{"compound": "CaZn2", "space_group": "No. 74", "method": "PBEsol", "volume per atom [A^3/atom]": 20.1}
{"compound": "Cu3Sn", "space_group": "No. 164", "system": "at a pressure of 2 GPa", "method": "LDA", "lattice parameter along the a axis [Å]": 2.944, "lattice constant c [Å]": 7.626, "volumetric mass density [g/cm^3]": 8.976, "⟨d_NN⟩ [Å]": 2.486, "⟨d_NN⟩ (Sn site, 12-fold coordination) [Å]": 2.822, "observed": "Cu3Sn (orthorhombic Cu3Ti type, Pmmn) at ambient pressure: density 8.9 g/cm³"}
{"compound": "ordered Sc0.5In0.5ZrN2", "space_group": "No. 65", "method": "WC", "DOS near E_F (about ±0.2 eV) [states/eV per atom]": 0.238}
{"compound": "K2ZnO2", "space_group": "No. 71", "method": "PBE", "ΔE_f [eV atom⁻¹]": -1.26}
{"compound": "NaAuTe", "space_group": "No. 194", "system": "-1% [0001] uniaxial strain", "method": "vdW-DF", "remark": "without LO-TO splitting", "highest optical phonon frequency at Γ [cm⁻¹]": 168}
{"compound": "ScPb2NbO6", "space_group": "No. 38", "system": "-4.5% biaxial strain in (100), no Poisson relaxation", "method": "PBE", "remark": "doubtful", "hole eff. mass (directional harmonic avg.) [m₀]": 0.552}
{"compound": "AlCo", "space_group": "R-3m", "method": "PBE", "volumetric mass density [g/cm^3]": 5.762, "⟨d_NN⟩ [Å]": 2.495, "lattice parameter along the a axis [Å]": 2.714, "lattice constant c [Å]": 11.65, "⟨d_NN⟩ (Co site, 12-fold coordination) [Å]": 2.604, "observed": "AlCo (B2, Pm-3m): density 6.14 g/cm³ (from lattice parameters)"}
{"compound": "NbWS3Te", "space_group": "No. 156", "system": "+3% (0001) biaxial strain", "method": "PBE+D3(BJ)", "calculated energy band gap [eV]": 0.00}
{"compound": "TiBiFe2O6", "space_group": "No. 146", "method": "PET-OMat-S (machine-learned potential)", "volume per atom [A^3/atom]": 12.2}
{"compound": "ordered ZnSe0.25S0.75", "space_group": "No. 215", "system": "at a pressure of 10 GPa", "method": "HSE06@PBE", "calculated energy band gap [eV]": 3.40}
{"compound": "Al2AsSb", "space_group": "P3m1", "method": "GW (G₀W₀@LDA)", "calculated smallest valence-to-conduction band gap at the same k-point [eV]": 0.576}
{"compound": "AgPO3 (silver metaphosphate)", "space_group": "No. 160", "method": "PBEsol+D3", "hole eff. mass (directional harmonic avg.) [m₀]": 2.539}
{"compound": "YCoCu", "space_group": "No. 74", "method": "MACE-MPA-0 (machine-learned potential)", "lowest optical phonon frequency at Γ (imaginary shown as negative) [cm⁻¹]": 72.14}
{"compound": "Ba2Sb", "space_group": "No. 139", "method": "PBEsol", "volumetric mass density [g/cm^3]": 5.364, "⟨d_NN⟩ [Å]": 3.518, "lattice parameter along the a axis [Å]": 5.114, "lattice constant c [Å]": 18.77, "d_avg (Ba site to first-shell neighbours) [Å]": 3.627, "observed": "density 5.23 g/cm³ (La2Sb type, X-ray diffraction), a = 5.22, c = 18.46 Å (La2Sb type, X-ray diffraction)"}
{"compound": "ZnAuAlO4", "space_group": "No. 160", "method": "MACE-MPA-0 (machine-learned potential)", "remark": "without LO-TO splitting", "highest optical phonon frequency at Γ [cm⁻¹]": 530}
{"compound": "rhombohedral aluminum carbide", "system": "-0.8% (0001) biaxial strain", "method": "GLLB-SC", "electron effective mass m* [m₀]": 0.38}
{"compound": "ordered CdS0.25Se0.5Te0.25", "space_group": "No. 6", "system": "-0.75% [010] uniaxial strain", "method": "PBE", "longest center-to-vertex distance in the Te coordination polyhedron [Å]": 2.844, "average lateral strain [%]": 0.254}
{"compound": "ordered GaP0.25As0.75", "space_group": "No. 160", "system": "-0.5% (0001) biaxial strain", "method": "PBE0", "calculated smallest valence-to-conduction band gap at the same k-point [eV]": 1.956, "observed": "GaP0.25As0.75 (alloy, F-43m): band gap 1.72 eV (film, photoluminescence)"}
{"compound": "PdPt3S3Te", "space_group": "No. 6", "method": "r2SCAN", "ΔE_f [eV atom⁻¹]": -0.42}
{"compound": "Cd2ZnSTe2", "space_group": "No. 44", "system": "+1% (001) biaxial strain", "method": "HSE06@PBE", "calculated smallest valence-to-conduction band gap at the same k-point [eV]": 1.549}
{"compound": "VSeTe", "space_group": "No. 187", "method": "PBEsol", "DOS near E_F (about ±0.2 eV) [states/eV per atom]": 0.657, "electron spin polarization in an energy window around E_F [%]": -25.09, "maximum site-projected spin moment [Bohr magnetons]": 0.744}
{"compound": "cubic perovskite potassium niobate", "system": "+1% (001) biaxial strain", "method": "HSE06@PBE", "calculated energy band gap [eV]": 3.36}
{"compound": "ordered Ge0.5Si0.5O2", "space_group": "No. 65", "system": "-0.8% (001) biaxial strain", "method": "PBE", "lattice parameter along the a axis [Å]": 6.077, "unit-cell parameter b [Å]": 6.152, "lattice constant c [Å]": 2.814, "volumetric mass density [g/cm^3]": 5.200, "⟨d_NN⟩ [Å]": 1.817, "smallest first-neighbour distance of germanium [Å]": 1.873}
{"compound": "ordered In0.75Al0.25N", "space_group": "No. 8", "system": "+1.5% biaxial strain in (001), no Poisson relaxation", "method": "PBEsol", "electron effective mass m* [m₀]": 0.05}
{"compound": "MgZn2S3", "space_group": "No. 156", "method": "MACE-MPA-0 (machine-learned potential)", "volume per atom [A^3/atom]": 21.2}
{"compound": "Si2GeO6", "space_group": "No. 5", "system": "+1.6% (001) biaxial strain", "method": "PBEsol", "volume per atom [A^3/atom]": 13.4}
{"compound": "ordered In0.5Ga0.5N", "space_group": "No. 187", "method": "r2SCAN", "remark": "doubtful: the gap is so narrow that the bands may be crossed or inverted", "calculated energy band gap [eV]": 0.13, "observed": "In0.5Ga0.5N (alloy, wurtzite, P63mc): band gap 1.75 eV (film, 295 K, optical absorption)"}
{"compound": "MgCd2ZnO4", "space_group": "P3m1", "method": "LDA", "remark": "doubtful: the gap is so narrow that the bands may be inverted", "hole eff. mass (directional harmonic avg.) [m₀]": 0.260}
{"compound": "SnPt2S6", "space_group": "No. 162", "system": "-1% (0001) biaxial strain", "method": "PBE+D3(BJ)", "remark": "doubtful", "⟨ε_∞⟩": 10.68, "orientationally averaged refractive index in the long-wavelength limit": 3.269}
{"compound": "ordered GaAl0.5In0.5O3", "space_group": "No. 146", "method": "PBE0@PBE", "calculated energy band gap [eV]": 5.04}
{"compound": "hexagonal Na3Sb", "space_group": "P63/mmc", "method": "rSCAN", "hole eff. mass (directional harmonic avg.) [m₀]": 0.324}
{"compound": "ordered Mg0.5Cd0.5Te", "space_group": "No. 156", "method": "PBEsol", "volumetric mass density [g/cm^3]": 4.810, "⟨d_NN⟩ [Å]": 2.796, "lattice parameter along the a axis [Å]": 4.575, "lattice constant c [Å]": 7.463, "⟨d_NN⟩ (Te site, 4-fold coordination) [Å]": 2.801}